Within PET-OMat-S (machine-learned potential), half-Heusler NiFeSb (remark: not the ground state) is found to have a lowest optical phonon at the zone centre (negative if imaginary) of 155.9 cm⁻¹. Pb2O3 [Cmcm] (-1% uniaxial strain along [100]) was studied in PET-MAD-S 1.6 (machine-learned potential), where its volume equals 15.3 Å³ per atom. Experiment gives unstrained Pb2O3 (P21/c) a volume of 15.28 Å³/atom (diffraction). In2GaN2As [P3m1] (-2% uniaxial strain along [0001]) was studied in PET-OMAD-S (machine-learned potential), where its volume equals 17.5 Å³ per atom. Within DFT (PBEsol), RuSi [F-43m] is found to have a volume of 18.2 Å³ per atom. Within PET-MAD-S 1.6 (machine-learned potential), Nb4VC2N3 [P-6m2] (-1.5% uniaxial strain along [11-20]) is found to have a volume of 10.6 Å³ per atom. α-quartz SiO2 [P3221] was studied in DFT-LDA, where its volume equals 11.8 Å³ per atom. Measurements on it find a volume of 13.03 Å³/atom (diffraction). RuO2 [P4_2/mnm] was studied in DFT (PBEsol), where its density of states within about 0.2 eV of the Fermi level equals 0.568 states/eV per atom. α-SnSe [Pnma] was studied in rev-vdW-DF2, where its volume equals 27.4 Å³ per atom. In the lab, SnSe (Fm-3m) shows a volume of 27.27 Å³/atom (diffraction). Sr2LaRuO6 [R-3] (+3% biaxial strain in the (11-20) plane) was studied in PBE0@PBE, where its largest spin moment on one atom equals 2.031 μB. GaAlAs2 [P3m1] was studied in PET-MAD-S 1.6+D3(BJ) (machine-learned potential), where its volume equals 22.5 Å³ per atom. SnSi5C6 [P3m1] (at 3 GPa) was studied in r2SCAN meta-GGA, where its volume equals 11.1 Å³ per atom. anatase TiO2 [I4_1/amd] (+1% biaxial strain in the (001) plane) was studied in DFT (PBEsol), where its volume equals 11.4 Å³ per atom. In experiments on unstrained TiO2 (I41/amd), the volume is 11.36 Å³/atom (diffraction). Cs2LiAsI6 [P4/mmm] (+2% biaxial strain in the (001) plane) was studied in DFT (PBE), where its volume equals 44.2 Å³ per atom. Within DFT-LDA, Nb3WS8 [Imm2] (remark: doubtful: it includes the strain energy of another functional's geometry) is found to have a formation energy of -1.25 eV per atom. Within HSE06 hybrid DFT, Al3GaAs4 [P-43m] (+4.5% biaxial strain in the (111) plane) is found to have a calculated smallest direct gap of 1.248 eV. In experiments on unstrained Ga0.25Al0.75As (alloy, F-43m), the smallest direct gap is 2.42 eV (300 K, Schottky barrier photoresponse). A two-dimensional structure of In2Ga2SSe3 was studied in DFT (PBE) (remark: doubtful), where its ionization energy equals 6.13 eV. Within DFT (PBEsol), CrFeHgZn [P4mm] (at 4 GPa) (remark: not the ground state) is found to have a density of states within about 0.2 eV of the Fermi level of 0.815 states/eV per atom, a mean Fermi velocity of 2.050 10⁵ m/s, a spin polarisation near the Fermi level of -50.78 % and a largest spin moment on one atom of 2.777 μB. YGaAl2O6 [R32] (+1% biaxial strain in the (0001) plane) was studied in DFT (PBE), where its strain normal to the (0001) plane equals -0.698 %. Within PET-OMAD-S (machine-learned potential), Si7Ge3Sn4 [R3m] (+1% biaxial strain in the (10-10) plane) is found to have an energy relative to the unstrained cell of 1.701 meV/atom and a mean in-plane stress, positive in tension of 1.114 GPa. ZrSi5N8 [Pm] was studied in DFT (PBE), where its density equals 3.491 g/cm³, its mean distance to the nearest neighbour equals 1.761 Å, its lattice constant a equals 7.830 Å, its lattice constant b equals 3.004 Å, its lattice constant c equals 7.881 Å and its β of the conventional cell equals 118.1 °. Within DFT-LDA, NaI [Cmmm] (remark: doubtful: it includes the strain energy of another functional's geometry) is found to have a formation energy of -1.41 eV per atom. In the lab, NaI (Fm-3m) shows a formation enthalpy of -287.8 kJ/mol, or -1.491 eV/atom (298 K). Within DFT (PBE), scheelite HfGeO4 (remark: doubtful: it includes the strain energy of another functional's geometry) is found to have a formation energy of -2.53 eV per atom. InGaAlP3 [P3m1] was studied in r2SCAN meta-GGA, where its formation energy equals -0.52 eV per atom. ZrTiN2 [R-3m] was studied in MACE-MPA-0 (machine-learned potential), where its energy relative to the C2/m structure equals -9.36 meV/atom. Within PBE+U, Eu8CoAl3 [P6_3mc] is found to have a lattice constant a of 11.07 Å and a lattice constant c of 7.384 Å. cubic HfO2 [Fm-3m] was studied in GW (G0W0@PBE), where its calculated band gap equals 5.06 eV. As measured, HfO2 (phase not stated) has a band gap of 5.8 eV (approximate value). GeSi2O6 [C2] was studied in DFT (PBEsol), where its calculated smallest direct gap equals 4.666 eV. Within DFT (PBEsol), Zr5Al2C3 [R-3m] (-0.5% biaxial strain in the (0001) plane) is found to have a volume of 16.1 Å³ per atom. hcp Ru [P63/mmc] (+3% biaxial strain in the (10-10) plane) was studied in DFT (PBEsol), where its volume equals 13.9 Å³ per atom. When unstrained Ru (P63/mmc) is measured, the volume is 13.57 Å³/atom (diffraction). InGa3Al2N6 [P3m1] (-1.5% biaxial strain in the (0001) plane) was studied in DFT (PBEsol), where its hole mass (harmonic mean over directions) equals 0.691 m_e, its energy relative to the unstrained cell equals 6.708 meV/atom and its mean in-plane stress, positive in tension equals -6.104 GPa. Within rev-vdW-DF2, W2Mo2S7Se [Cm] is found to have a hole mass (harmonic mean over directions) of 0.700 m_e. A sheet of InSe (+4% uniaxial strain along a shortest lattice vector, other dimensions held) was studied in DFT (PBEsol), where its ionization energy equals 5.36 eV.